Q: What does Boltzmann equation in r²SCAN give for Al₃GaN₄ in #6?
A: The fractional contribution of intermode tunnelling to κ_ph at room temperature from the phonon Boltzmann equation in r2SCAN is 0.00 %, the lattice thermal conductivity anisotropy ratio κ_max/κ_min at room temperature (BTE, r2SCAN) is 1.42, the κ_lat along the lowest-conductivity axis (T = 300 K, BTE, r²SCAN) is 123.05 W/(m·K), the mode-averaged phonon linewidth normalized by frequency at room temperature with the r2SCAN meta-GGA is 0.2 % and the Tr(κ_L)/3 at room temperature from DFT (r2SCAN) and the Boltzmann transport equation is 142.88 W/(m·K).

Q: What does HSE06 give for NbMg₂N₃ in #15?
A: The phonon thermal conductivity along a at room temperature from the BTE with HSE06 force constants is 27.36 W/(m·K), the lattice contribution to the thermal conductivity along b at room temperature (Boltzmann transport, HSE06 hybrid functional) is 13.47 W/(m·K), the BTE-predicted c-direction phonon thermal conductivity κ_ph at room temperature in HSE06 is 26.91 W/(m·K), the MFP below which phonons contribute 50% of κ_lat at room temperature (HSE06, BTE) is 107.8 nm, the orientation-averaged phonon thermal conductivity at room temperature excluding phonon-isotope scattering (BTE with the HSE06 hybrid functional) is 20.05 W/(m·K) and the 4-phonon scattering normalised by total scattering for heat-transporting modes at room temperature (phonon Boltzmann equation, HSE06 hybrid DFT) is 4.1 %.

Q: What does G0W0 with the Wannier-Mott model (from r²SCAN) give for ZnMgSe₂ in #115 (remark: with the binding by the Wannier-Mott model)?
A: The calculated optical bandgap at the G0W0/BSE level is 3.48 eV and the lowest G₀W₀-BSE excitation energy at Q = 0 is 3.48 eV.

Task: estimate the the Bethe-Salpeter equation (on r²SCAN's bands) result for Ti₂Cd₃O₇ in #36.
Answer: E_b^BSE (lowest singlet exciton) 0.287 eV, singlet–triplet energy gap ΔE_ST 37.8 meV and E(first non-dark singlet) − E(S_1) 15 meV

Q: What does r2SCAN give for ScO in Pmmn?
A: The r2SCAN λ⟨ω²⟩ with spin-orbit correction where applied is 330 meV² and the ω_log is 33.1 meV.

Task: estimate the r²SCAN+U result for YCrO4 in I41/a (remark: the magnetic order is undecided).
Answer: maximum local moment m_max 0.80 μ_B, μ_0M_s 0.00 T and min(E_non-FM) − E_FM 0.0 meV per magnetic atom

Task: estimate the AMSET without the carriers' screening of phonons (r²SCAN's bands fitted to HSE06's, with spin-orbit coupling) result for Ag2InGaS4 in I-4.
Answer: POP share of the total electron scattering rate at 600 K (pure crystal) 93 %, thermoelectric power factor (PF) anisotropy ratio, best/worst axis, with electron doping optimised for the best axis (AMSET, T = 600 K) 1.0, maximum n-type power factor along the best axis at 600 K (AMSET) 4.3 μW/(cm K²), electrical conductivity at an electron concentration of 10¹⁹ cm⁻³ and 600 K (AMSET) 123 S/cm and μ_n from AMSET at 600 K and 10¹⁹ electrons/cm³ 77 cm²/Vs

Task: estimate the r²SCAN+rVV10 result for Cr₁₁Mo₅ (111̄) in #6.
Answer: surface energy 3.25 J m-2

Task: estimate the r2SCAN result for NiGdC₂ in #38.
Answer: bulk modulus K 161 GPa

Task: estimate the r²SCAN+rVV10 result for NbIBr₃ in #71.
Answer: magnetization M 0.00 μ_B/atom

Q: What does HSE06, on the structure from r²SCAN+U, of the electrons alone, at long wavelengths give for CsCrS₂O₈ in #12?
A: The optical anisotropy Δn is 0.070 and the refr. index is 1.620.

In the lab, MnF2 (P42/mnm) shows an ordered moment of 5 μB (rutile, for Mn).
Task: estimate the r2SCAN result for rutile manganous fluoride.
Answer: maximum local moment m_max 4.22 μ_B, μ_0M_s 0.00 T and min(E_non-FM) − E_FM -32 meV per magnetic atom

Task: estimate the r²SCAN+rVV10 result for La₂Sr₂O₅ in #63.
Answer: E_f -3.37 eV/atom

Task: estimate the r2SCAN result for Sr2Ag5Ga5 in Pmmm.
Answer: magnetization M 0.00 μ_B/atom

Task: estimate the r²SCAN+rVV10 result for VZn₂O₄ in #74.
Answer: calculated band gap E_g 0.75 eV

Task: estimate the GW (G0W0@r²SCAN) result for Ba3Ga2As4 in Pnma (start: r²SCAN).
Answer: calculated band gap E_g 1.35 eV

Q: What does r²SCAN+U with independent particles and r²SCAN+U's gap, at 589 nm give for Cu₂VO₇As in #9?
A: The optical birefringence at λ = 589 nm (provided ħω is below the direct bandgap) is 0.337 and the real part of the refractive index at 589 nm (provided the direct gap exceeds the photon energy) is 2.28.

Q: What does HSE06 give for AlGa₂InO₆ in #8?
A: The calculated minimum vertical gap between the valence and conduction bands is 4.13 eV.

Task: estimate the r2SCAN result for Ga₂Sc in #74.
Answer: bulk modulus K 90 GPa

As measured, HfSiO4 (I41/amd) has a thermal conductivity of 11 W/(m K) (polycrystal, 295 K).
Q: What does Boltzmann equation in the hybrid HSE06 give for zircon-type hafnium(IV) silicate?
A: The ratio of κ_L along the most conductive direction to that along the least conductive at room temperature (Boltzmann transport, HSE06) is 1.18, the κ_L along the lowest-κ direction at room temperature (HSE06, BTE) is 18.83 W/(m·K), the phonon ⟨Γ/ω⟩ at room temperature (HSE06, BTE) is 1.00 %, the average lattice thermal conductivity at room temperature from the Boltzmann transport equation (HSE06) is 19.96 W/(m·K) and the average lattice thermal conductivity at room temperature for a grain size of 20 nm (HSE06) is 5.99 W/(m·K).

Q: What does r2SCAN give for CaCuCd2 in Cmcm?
A: The ρ_ph(300 K) along the best-conducting direction (r2SCAN, SOC-corrected where applicable) is 12.06 uOhm cm.

Task: estimate the HSE06 result for Sc₃Ag₂RbTe₆ in #12.
Answer: maximum phonon frequency ω_max at Γ (HSE06, no NAC) 245 cm-1

Task: estimate the r²SCAN+U+rVV10 result for CaO₃ in #41.
Answer: rigidity modulus 30 GPa and Young's modulus 80 GPa

Q: What does r2SCAN give for Ni₇B₃ in #186?
A: The electrical resistivity at 300 K is 32.5 uOhm cm.